{"formula": "monoclinic P2Ru2WZr", "sg": "P21/m", "xc": "DFT-r2SCAN", "remark": "the magnetic order is undecided", "largest local moment [μ_B]": 0.26, "magnetization [T]": 0.05, "Fermi-level spin polarization magnitude [%]": 20, "energy by which FM order is favored over the best competing order [meV per magnetic atom]": 1}
{"formula": "monoclinic AcBaP2Pd2", "sg": "P21", "case": "(100) surface plane", "xc": "DFT-r2SCAN", "work function [eV]": 2.38}
{"formula": "orthorhombic PSSc", "sg": "Pnma", "xc": "DFT-r2SCAN", "mass per unit volume [g/cm3]": 3.51, "signed distance to the hull of all other phases (positive above) [meV atom⁻¹]": 83, "cohesive energy per atom [eV per atom]": 4.97, "total DOS at the Fermi energy [per eV per atom]": 0.04}
{"formula": "GaP with an AlP content of 25% and beryllium doping of 10^19 cm⁻³, for a growth temperature of 1000 °C and an anion share of 0.4", "xc": "Our DFT code (r²SCAN)", "common logarithm of the number of holes per cubic centimeter": 19.00, "acceptor level above the valence band maximum [eV]": 0.0499, "log₁₀ of the concentration of compensating charges in cm⁻³": 13.74, "solute supersaturation Δμ [eV]": -0.516}
{"formula": "Ta3WB4", "sg": "Amm2", "case": "(010) surface", "xc": "learned potential, on a structure that it relaxed and DFT didn't", "energy of adsorption of OH from a machine-learning force field (MLFF) at the MLFF-relaxed geometry [eV]": -2.17}
{"formula": "H3CO-Si(O)-Si-NH2 dimer structure", "xc": "r²SCAN ΔSCF with a full core hole", "ΔBE(Si 2p, left atom) [eV]": 1.19, "Si 2p core-level shift of the right atom [eV]": 0.51}
{"formula": "CuSe", "sg": "F-43m", "experimental value": "CuSe (P63/mmc): cohesive energy 603 kJ/mol (heats of formation); CuSe (klockmannite, P63/mmc): density 5.99 g/cm³ (natural mineral)", "xc": "DFT-r2SCAN", "mass per unit volume [g/cm3]": 5.88, "cohesive energy per atom [eV per atom]": 3.40, "total DOS at the Fermi energy [per eV per atom]": 0.811}
{"formula": "Al12Ga36N48:Ge at a strain of +2%", "xc": "VASP (PBEsol, Makov-Payne)", "depth of the (+/−) charge transition level [eV]": -1.03, "optical ionisation energy (E_opt) [eV]": 0.0531}
{"formula": "tetragonal Cl6HfK2", "sg": "I4/m", "xc": "r²SCAN+rVV10", "magnetic moment per atom [μB/atom]": 0.00}
{"formula": "kotoite (B2Mg3O6)", "case": "ion: Mg, by: vacancy", "xc": "the learned potential PET-MAD (on structures that it relaxed and DFT didn't)", "MLIP energy barrier for magnesium migration via the vacancy mechanism [eV]": 1.45, "3D percolation barrier for magnesium vacancy hopping, computed with a machine-learning force field (MLFF) [eV]": 1.64}
{"formula": "Mg in Al24Ga12N36", "xc": "HSE06 multiphonon capture (equal parabolas, linear coupling) plus radiative capture", "log10(h⁺ capture coeff.) [cm³/s]": -3.96}
{"formula": "PdAc2O4", "sg": "I4/mmm", "xc": "DFT-r2SCAN", "magnetic moment per atom [μB/atom]": 0.00}
{"formula": "Ba3Si4H2", "sg": "R-3m", "xc": "r²SCAN+rVV10", "volume [Å3/atom]": 23.4}
{"formula": "monoclinic Nb2Sb3Sn", "sg": "Cm", "xc": "DFT-r2SCAN", "mass per unit volume [g/cm3]": 8.07, "signed distance to the hull of all other phases (positive above) [meV atom⁻¹]": 37, "cohesive energy per atom [eV per atom]": 4.20, "total DOS at the Fermi energy [per eV per atom]": 0.41}
{"formula": "rhombohedral S2TlTm", "sg": "R-3m", "xc": "DFT-r2SCAN", "Wulff-averaged surface energy [J m⁻²]": 0.31, "fraction of the Wulff shape covered by the predominant {hkl} family [%]": 51, "flatness of the Wulff construction": 2.6, "elongation of the crystal's equilibrium form": 1, "degree of sphericity of the equilibrium crystal habit": 0.75, "5 nm particle formation energy [eV per atom]": -1.655}
{"formula": "trigonal Ba2CaH6", "sg": "P-3", "xc": "DFT-r2SCAN", "theoretical energy band gap [eV]": 2.95}
{"formula": "orthorhombic B2BeC2", "sg": "Pmmn", "xc": "r²SCAN+rVV10", "mass per unit volume [g/cm3]": 2.34, "signed distance to the hull of all other phases (positive above) [meV atom⁻¹]": 4, "cohesive energy per atom [eV per atom]": 6.53}
{"formula": "Hf2Au", "sg": "I4/mmm", "xc": "DFT-r2SCAN", "magnetic moment per atom [μB/atom]": 0.00}
{"formula": "perovskite GaNdO3", "experimental value": "smallest direct gap 6.29 eV (generalized ellipsometry)", "xc": "DFT-r2SCAN", "remark": "4f levels left out", "theoretical min. direct gap [eV]": 4.68}
{"formula": "monoclinic AsSi", "sg": "C2/m", "xc": "HSE06+D3", "volume [Å3/atom]": 21.2}
{"formula": "tetragonal AcOsSi", "sg": "P4/nmm", "case": "(001) surface plane", "xc": "DFT-r2SCAN", "work function [eV]": 2.26}
{"formula": "CoGa (B2) at Ga richness 1", "xc": "Our DFT code (PBE, five facets)", "proportion of the predominant facets [%]": 45.6, "average work function Φ_avg [eV]": 4.30, "surface stress (mean) [N/m]": 2.31}
{"formula": "MgAu8", "sg": "P-31m", "case": "(0001) surface", "xc": "DFT-r2SCAN", "work function [eV]": 4.99}
{"formula": "tetragonal CaRhSi", "sg": "P4/nmm", "xc": "DFT-r2SCAN", "theoretical energy band gap [eV]": 0.00}
{"formula": "ThNF", "sg": "R-3m", "xc": "DD-r²SCANH with spin-orbit coupling", "bandgap difference (lowest direct − fundamental, DD-r2SCANH) [eV]": 0.00}
{"formula": "20 µm of 4H-Al3GaN4, doped to 4e15 cm⁻³", "xc": "Quantum ESPRESSO (PBE)", "breakdown voltage [V]": 6090, "log₁₀ of the tunnelling current density Jt at the breakdown voltage [A/cm²]": -5.23, "electric field for an electron ionisation coefficient of 10⁴ cm⁻¹ [MV/cm]": 5.72, "impact ionisation threshold for holes [eV]": 4.21}
{"formula": "tetragonal Gd3PbPt2Y2", "sg": "I-42m", "xc": "DFT-r2SCAN", "remark": "the magnetic order is undecided", "largest local moment [μ_B]": 7.23, "magnetization [T]": 1.30, "Fermi-level spin polarization magnitude [%]": 1, "energy by which FM order is favored over the best competing order [meV per magnetic atom]": 3}
{"formula": "dolomite-type B2CaO6Sn", "xc": "DD-r²SCANH with spin-orbit coupling", "theoretical energy band gap [eV]": 7.78}
{"formula": "Mg4Cu3Sb4", "sg": "P-43m", "xc": "DFT-r2SCAN", "volume [Å3/atom]": 20.9}
{"formula": "orthorhombic Ir3Mg2NbSb3", "sg": "Imm2", "case": "(010) surface plane", "xc": "RPBE", "final-state energy EFS for CH4 dissociation (adjacent fragments, RPBE) [eV]": 0.41}
{"formula": "Al2SeS", "sg": "R3m", "xc": "rev-vdW-DF2", "theoretical energy band gap [eV]": 1.28}
{"formula": "GdTeI", "sg": "Pmmn", "xc": "r²SCAN+rVV10", "exfoliation energy per unit area [meV/Å^2]": 13.4}